Computed values

We ran HSE06@PBE on AlB₃N₃P [Pmm2, no. 25] and found that its calculated VBM–CBM gap is 2.46 eV.

When vacancy-ordered double perovskite Cs2SnCl6 [Fm-3m] (-1.5% biaxial strain in the (001) plane) is calculated with PBEsol, the E_strained − E_unstrained is 0.891 meV per atom and the mean in-plane stress σ_∥ (positive = tensile) is -0.302 GPa.

When SnMgO₂ [P4mm, no. 99] is calculated with LDA (remark: doubtful: it includes the strain energy of another functional's geometry), the formation energy is -2.01 eV atom⁻¹.

We ran PBE+U on FeNiW2O8 [C2/m] and found that its average volume per atom is 13.3 Å3/atom.

When Ba₃BPO₃ [P6₃/mmc, no. 194] (+2% isotropic strain within the (0001) plane) is calculated with r²SCAN, the ε(0) is 16.2.

We ran r2SCAN+D3(BJ) on LiNa₂SbO₄ [P6̄m2, no. 187] ((0001) in-plane biaxial strain of +1%, no out-of-plane cell relaxation) and found that its calculated VBM–CBM gap is 0.00 eV.

When TiZr₃Hf₂N₆ [P3m1, no. 156] (-1.2% isotropic strain within the (0001) plane) is calculated with PBEsol, the length of lattice vector a is 3.131 Å, the lattice constant c is 15.69 Å, the density is 9.508 g/cm³, the nearest-neighbor distance averaged over all atoms is 2.213 Å, the min. Hf–1NN distance is 2.210 Å and the distance from Hf to its farthest first-shell neighbor is 2.215 Å.

When cassiterite (tin dioxide) is calculated with PET-MAD-S 1.6 (machine-learned potential), the average volume per atom is 12.1 Å3/atom. In the lab, it shows a volume of 11.92 Å³/atom (diffraction).